Computed values

Crystal & Symmetry & System & Method & Remark & Result & observed \\
\hline
trigonal Te & - & pressurized to 1.5 GPa & PBE+D3(BJ) & - & unit cell dimension a 4.235 angstrom; length of lattice vector c 5.965 angstrom; density ρ 6.860 g/cc; mean nearest-neighbour distance 2.918 angstrom; minimum first-shell distance around Te 2.918 angstrom; largest Te–ligand distance in the first coordination shell 2.918 angstrom & Te (hexagonal, P3121) at ambient pressure: a = 4.457, c = 5.927 Å, density 6.2316 g/cm³ (298 K, X-ray diffraction) \\
cubic TiO$_2$ & Fd$\bar{3}$m, #227 & pressurized to 1.5 GPa & DFT (PBE) & - & unit cell dimension a 8.359 angstrom; density ρ 1.816 g/cc; mean nearest-neighbour distance 1.810 angstrom; minimum first-shell distance around O 1.810 angstrom; largest O–ligand distance in the first coordination shell 1.810 angstrom; relative volume change -1.591 % & TiO2 (rutile, P42/mnm) at ambient pressure: density 4.17 g/cm³ \\
orthorhombic Ni$_3$Pt & Pmmm, #47 & under uniaxial strain of +1.6% in the [010] direction & DFT (PBEsol) & - & unit cell dimension a 2.586 angstrom; lattice parameter b 3.574 angstrom; length of lattice vector c 5.078 angstrom; density ρ 13.13 g/cc; mean nearest-neighbour distance 2.467 angstrom; minimum first-shell distance around Ni 2.409 angstrom & - \\
hexagonal Pb$_3$Co$_6$YNd$_2$ & P6$_3$/mmc, #194 & - & DFT (PBE) & - & unit cell dimension a 5.570 angstrom; length of lattice vector c 16.62 angstrom & - \\
PbSn2SSe2 & P-3m1 & - & DFT (PBEsol) & - & unit cell dimension a 4.182 angstrom; length of lattice vector c 10.25 angstrom; density ρ 6.785 g/cc; mean nearest-neighbour distance 2.935 angstrom; minimum first-shell distance around Pb 3.033 angstrom; largest Pb–ligand distance in the first coordination shell 3.033 angstrom & - \\
Ga5P4As & R3m & at 1 GPa & DFT (PBEsol) & - & unit cell dimension a 3.864 angstrom; length of lattice vector c 47.32 angstrom; density ρ 4.456 g/cc; mean nearest-neighbour distance 2.354 angstrom; minimum first-shell distance around As 2.396 angstrom; largest As–ligand distance in the first coordination shell 2.434 angstrom & - \\
rhombohedral Pt$_9$NdEu$_2$ & R$\bar{3}$m, #166 & - & PBE+U & - & unit cell dimension a 5.464 angstrom; length of lattice vector c 26.96 angstrom & - \\
monoclinic NbFeSe$_4$ & Cm, #8 & (100) biaxial strain, ε = +0.5% & PBE+D3(BJ) & - & unit cell dimension a 12.61 angstrom; lattice parameter b 3.393 angstrom; length of lattice vector c 5.599 angstrom; density ρ 6.514 g/cc; mean nearest-neighbour distance 2.441 angstrom; minimum first-shell distance around Fe 2.412 angstrom & - \\
orthorhombic MoSi$_2$C$_3$ & Imm2, #44 & under uniaxial strain of -2.25% in the [100] direction & DFT (PBE) & - & unit cell dimension a 2.984 angstrom; lattice parameter b 9.672 angstrom; length of lattice vector c 4.665 angstrom; density ρ 4.641 g/cc; mean nearest-neighbour distance 1.906 angstrom; minimum first-shell distance around Si 1.873 angstrom & - \\
GeSi3O8 & C2/m & +1.5% biaxial strain in the (010) plane & DFT (PBE) & - & unit cell dimension a 8.708 angstrom; lattice parameter b 5.454 angstrom; length of lattice vector c 4.365 angstrom; density ρ 4.564 g/cc; mean nearest-neighbour distance 1.784 angstrom; minimum first-shell distance around Ge 1.869 angstrom & - \\
orthorhombic ZrFeLiO$_4$ & Imma, #74 & - & PBE+U & - & unit cell dimension a 6.039 angstrom; lattice parameter b 6.415 angstrom; length of lattice vector c 8.732 angstrom & - \\
RuB2 & Pmmn & -1% uniaxial strain along [001] & DFT (r2SCAN) & - & unit cell dimension a 2.877 angstrom; lattice parameter b 4.651 angstrom; length of lattice vector c 3.996 angstrom; density ρ 7.620 g/cc; mean nearest-neighbour distance 1.938 angstrom; minimum first-shell distance around Ru 2.146 angstrom & RuB2 (orthorhombic layered, puckered boron honeycomb, Pmmn): a = 4.645, b = 2.865, c = 4.046 Å (powder x-ray diffraction, on the paper's own axes); unstrained RuB2 (Pmmn): density 7.567 g/cm³ (X-ray) \\
rhombohedral B$_2$NP & R3m, #160 & ordered Pm structure with 50% unlike-atom pairs & DFT (PBE) & - & unit cell dimension a 2.927 angstrom; length of lattice vector c 14.30 angstrom; density ρ 3.118 g/cc; mean nearest-neighbour distance 1.694 angstrom & - \\
rhombohedral Ag$_3$AsSe$_3$ & R3c, #161 & (0001) biaxial strain, ε = -3% & DFT (PBE) & - & unit cell dimension a 11.08 angstrom; length of lattice vector c 9.876 angstrom; density ρ 6.032 g/cc; mean nearest-neighbour distance 2.497 angstrom; minimum first-shell distance around Ag 2.552 angstrom; largest Ag–ligand distance in the first coordination shell 2.859 angstrom & unstrained Ag3AsSe3 (R3c): a = 11.299, c = 8.759 Å (diffraction) \\
RbK2NiF6 & I4/m & - & PBE+U & - & unit cell dimension a 6.179 angstrom; length of lattice vector c 9.272 angstrom & - \\
trigonal SnSeTe & P3m1, #156 & (0001) biaxial strain, ε = -1% & PBE+D3(BJ) & - & unit cell dimension a 4.079 angstrom; density ρ 6.705 g/cc; mean nearest-neighbour distance 2.879 angstrom; minimum first-shell distance around Te 2.957 angstrom & - \\
Mn3ZnCr8O16 & C222 & - & PBE+U & - & unit cell dimension a 8.525 angstrom; lattice parameter b 8.579 angstrom; length of lattice vector c 8.585 angstrom & - \\
orthorhombic VTiO$_4$ & Pmc2$_1$, #26 & - & DFT (PBEsol) & - & unit cell dimension a 3.769 angstrom; lattice parameter b 8.690 angstrom; length of lattice vector c 5.831 angstrom; density ρ 2.831 g/cc; mean nearest-neighbour distance 1.813 angstrom; shortest V nearest-neighbor distance 1.743 angstrom & - \\
brunogeierite (GeFe$_2$O$_4$) & - & ferromagnetic & DFT (PBEsol) & - & unit cell dimension a 8.342 angstrom; density ρ 5.682 g/cc; mean nearest-neighbour distance 1.875 angstrom & GeFe2O4 (spinel, Fd-3m): a = 8.411 Å (normal spinel); GeFe2O4 (spinel, Fd-3m): density 5.51 g/cm³ (X-ray density, natural brunogeierite) \\
orthorhombic SnVO$_4$ & Cmmm, #65 & - & DFT (PBEsol) & - & unit cell dimension a 6.498 angstrom; lattice parameter b 6.530 angstrom; length of lattice vector c 3.100 angstrom; density ρ 5.899 g/cc; mean nearest-neighbour distance 1.942 angstrom; minimum first-shell distance around Sn 2.061 angstrom & - \\
SnGeSi2O8 & Pm & +0.75% biaxial strain in the (001) plane & DFT (PBEsol) & - & unit cell dimension a 4.394 angstrom; lattice parameter b 2.888 angstrom; length of lattice vector c 8.820 angstrom; density ρ 5.570 g/cc; mean nearest-neighbour distance 1.836 angstrom; minimum first-shell distance around Si 1.777 angstrom & - \\
MoSeTe & - & two-dimensional crystal & DFT (PBE) & - & unit cell dimension a 3.309 angstrom; lattice parameter b 6.316 angstrom; mean nearest-neighbour distance 2.617 angstrom; separation of the outermost nuclei along the surface normal 3.725 angstrom & - \\
orthorhombic Mn$_2$KF$_5$ & Imma, #74 & - & PBE+U & - & unit cell dimension a 6.344 angstrom; lattice parameter b 7.665 angstrom; length of lattice vector c 11.23 angstrom & - \\
2H-SnS$_2$ & P$\bar{3}$m1, #164 & under uniaxial strain of +2% in the [1$\bar{1}$00] direction & PBE+D3(BJ) & - & unit cell dimension a 3.719 angstrom; length of lattice vector c 5.756 angstrom; density ρ 4.457 g/cc; mean nearest-neighbour distance 2.581 angstrom; minimum first-shell distance around S 2.581 angstrom; largest S–ligand distance in the first coordination shell 2.610 angstrom & unstrained SnS2 (CdI2 (brucite) type, one-layer hexagonal, P-3m1): a = 3.638, c = 5.88 Å (single crystal, 300 K, single-crystal X-ray diffraction); unstrained SnS2 (P-3m1): density 4.5 g/cm³ (288 to 298 K) \\
Ga3AlO6 & Cm & -0.8% biaxial strain in the (100) plane & DFT (PBE) & - & unit cell dimension a 12.48 angstrom; lattice parameter b 3.032 angstrom; length of lattice vector c 5.780 angstrom; density ρ 5.181 g/cc; mean nearest-neighbour distance 1.850 angstrom; minimum first-shell distance around Ga 1.839 angstrom & - \\
thortveitite-type V$_2$Mn$_2$O$_7$ & - & (100) biaxial strain, ε = +3% & DFT (r2SCAN) & doubtful & unit cell dimension a 6.220 angstrom; largest Mn–ligand distance in the first coordination shell 2.194 angstrom; lattice strain perpendicular to the (100) planes -2.958 % & V2Mn2O7 (beta, monoclinic, C2/m): a = 6.713, b = 8.725, c = 4.969 Å (diffraction, on the paper's own axes) \\
tetragonal LiInO & P4/mmm, #123 & (110) biaxial strain, ε = +3% & DFT (PBEsol) & - & unit cell dimension a 2.979 angstrom; length of lattice vector c 4.595 angstrom; density ρ 5.622 g/cc; mean nearest-neighbour distance 2.125 angstrom; minimum first-shell distance around In 2.298 angstrom; largest In–ligand distance in the first coordination shell 2.298 angstrom & - \\
rhombohedral Al$_{18}$Y$_3$GdEr$_2$ & R3m, #160 & - & PBE+U & - & unit cell dimension a 6.186 angstrom; length of lattice vector c 42.30 angstrom & - \\
alpha-WP$_2$ & - & - & DFT (PBEsol) & - & unit cell dimension a 8.461 angstrom; lattice parameter b 3.150 angstrom; length of lattice vector c 7.453 angstrom; density ρ 9.419 g/cc; mean nearest-neighbour distance 2.379 angstrom; lattice angle β of the conventional cell 119.2 deg & a = 8.49, b = 3.162, c = 7.456 Å (alpha, monoclinic OsGe2-type, single crystal, single-crystal X-ray diffraction, on the paper's own axes), density 9.3 g/cm³ (α) \\
beta-Si3N4 & P63/m & at 2 GPa & DFT (PBE) & - & unit cell dimension a 7.639 angstrom; length of lattice vector c 2.918 angstrom; density ρ 3.160 g/cc; mean nearest-neighbour distance 1.740 angstrom; minimum first-shell distance around N 1.737 angstrom; largest N–ligand distance in the first coordination shell 1.743 angstrom & Si3N4 (β, P63/m) at ambient pressure: a = 7.602, c = 2.907 Å, density 3.1 g/cm³ (ceramic, hot-pressed) \\
TaMo3N4 & P-3m1 & - & DFT (PBE) & - & unit cell dimension a 2.873 angstrom; length of lattice vector c 11.52 angstrom; density ρ 10.58 g/cc; mean nearest-neighbour distance 2.176 angstrom & - \\
monoclinic In$_4$Cu & C2/m, #12 & pressurized to 3 GPa & DFT (PBEsol) & - & unit cell dimension a 5.837 angstrom; lattice parameter b 3.151 angstrom; length of lattice vector c 11.88 angstrom; density ρ 8.177 g/cc; mean nearest-neighbour distance 2.830 angstrom; minimum first-shell distance around Cu 2.670 angstrom & - \\